compound & symmetry & case & expt. & method & remark & result \\
\hline
HfTa2C2 & R-3m & - & - & r2SCAN meta-GGA & - & crystallographic density D$_{x}$ 14.13 g/cm3; decomposition energy (negative if stable) -4 meV atom⁻¹; E$_{coh}$ 8.36 eV/atom; N(E$_{F}$) 0.18 per eV per atom \\
TiKTe$_{2}$ & R$\bar{3}$m, No. 166 & (10$\bar{1}$4) slab & - & r2SCAN meta-GGA & - & surface energy σ 0.2 J m⁻² \\
AlGaO$_{3}$ & R32, No. 155 & - & - & AFQMC on cohesion (with the RPA's size correction) & - & AFQMC cohesive energy 5.68 eV/atom; relative correlation contribution to the cohesive energy 34 % \\
CoYC & P4$_{2}$/mmc, No. 131 & (102) slab & - & DFT (PBEsol) & - & surface energy σ 1.9 J m⁻² \\
wurtzite-derived Mg$_{2}$PN$_{3}$ & - & - & optical gap = 5.0 eV (at an unstated temperature, by diffuse reflectance spectroscopy) & r2SCAN meta-GGA & - & theoretical electronic band gap 4.3 eV \\
SrHfPtAu2 & Cmcm & - & - & r2SCAN meta-GGA & - & total magnetic moment per atom 0.0 μB/atom \\
GaIn$_{3}$Fe$_{2}$O$_{9}$ & Cmcm, No. 63 & - & - & r2SCAN+U+rVV10 & - & cell volume per atom 12 Å³ per atom \\
SrTiO2(TeO3) & P-1 & - & - & r2SCAN meta-GGA & - & cell volume per atom 15 Å³ per atom \\
IrSi2O6 & P-1 & - & - & r2SCAN+rVV10 & - & ΔE$_{f}$ -2.2 eV/atom \\
MoTaO & C2, No. 5 & - & - & r2SCAN meta-GGA & - & crystallographic density D$_{x}$ 11.43 g/cm3; decomposition energy (negative if stable) 144 meV atom⁻¹; E$_{coh}$ 6.88 eV/atom; N(E$_{F}$) 0.42 per eV per atom \\
MoV$_{2}$O$_{5}$ & P2/c, No. 13 & - & - & r2SCAN+U & - & theoretical electronic band gap 0.6 eV \\
spinel TiMn$_{2}$O$_{4}$ & Fd$\bar{3}$m, No. 227 & - & saturation moment per atom = 0.0643 μB (spinel); TiMn2O4 (α, P4122): ordered moment = 4.8 μB (for Mn, Mn II and Mn III sites, neutron diffraction) & r2SCAN+U & - & maximum on-site magnetic moment 4.22 Bohr magnetons; volume magnetization μ$_{0M}$ 0.00 T; FM stabilisation energy against the most favourable competing order -33.1 meV per magnetic atom \\
MgZnBi & P-3m1 & - & - & r2SCAN+rVV10 & - & elastic shear modulus 14 GPa; modulus of elasticity 37 GPa \\
CuMnC$_{2}$O$_{6}$ & P$\bar{1}$, No. 2 & - & - & r2SCAN+U & - & B$_{0}$ 109 GPa \\
Co$_{2}$Zn$_{5}$O$_{8}$ & R3m, No. 160 & - & - & r2SCAN+U & the magnetic order is undecided & total magnetic moment per atom 0.0 μB/atom \\
calcio-olivine (Ca$_{2}$SiO$_{4}$) & - & - & - & the RPA on two polymorphs & - & RPA correction to ΔE relative to the starting polymorph 0.0 meV atom⁻¹; energy above the starting polymorph (RPA) 0.0 meV atom⁻¹ \\